First-principles data

compound, symmetry, system, theory, volume [Å³/atom], expt.
MgSnN2O8, #12, -, r2SCAN-L, 10.3, -
Ti15In6Bi2As, #69, -, DFT-r2SCAN, 18.3, -
AuAgCl6, #149, -, SevenNet-0 (machine-learned potential), 25.5, -
Ag5SbS4, #12, -2% uniaxial strain along [100], SOGGA, 18.8, unstrained Ag5SbS4 (Cmc21): volume = 20.80 Å³/atom (diffraction)
Al2GaP2As, #107, +1% biaxial strain in the (110) plane, GFN1-xTB (tight binding), 17.7, -
ScHfMn4, #123, -, PET-OMat-S (machine-learned potential), 14.1, -
TaPt5, C2/m, -, EAM (force field), 15.5, -
SnSiAs2, I-42d, -, DFT (LDA), 22.6, -
ordered Hf0.5Zr0.5Mo2O8, #5, -0.5% biaxial strain in the (001) plane, DFT-PBEsol, 12.7, -
Sb4S3, #166, -, rev-vdW-DF2, 26.1, -
In6GaP7, #146, -, DFT-r2SCAN, 24.9, -
AuSbO2, #166, -1% biaxial strain in the (0001) plane, DFT-PBEsol, 16.9, -
Cu2HgSnS2Se2, #5, -, DFT-PBEsol, 22.4, -
Sb2Ga2PAs3, F-43m, -, PET-OMAD-S (machine-learned potential), 27.1, -
Zr4AuAsO2, #187, -, DFT-PBEsol, 15.8, -
AlNi2Cu5, #12, at 15 GPa, DFT-r2SCAN, 10.6, -
Ni2In-type MnFeGe, -, +2% uniaxial strain along [1-100], DFT-r2SCAN, 13.1, -
Y2WMoSi2C, #8, +1% uniaxial strain along [001], PET-OMAD-S (machine-learned potential), 17.2, -
PbSrCrSnO6, #216, -, DFT-PBEsol, 12.3, -
C4N5S3, P-1, -, rVV10, 13.6, "volume = 14.26 Å³/atom (293 K, diffraction)"
Rb2AsGeH, #11, -, DFT (LDA), 26.6, -
ordered In0.75Al0.25Sb, #38, -, PET-OMat-S (machine-learned potential), 34.9, -
CaLiGa3, #119, -, OFR2, 18.8, -
Zr2Co3Ni, R-3m, -, DFT-PBEsol, 13.2, -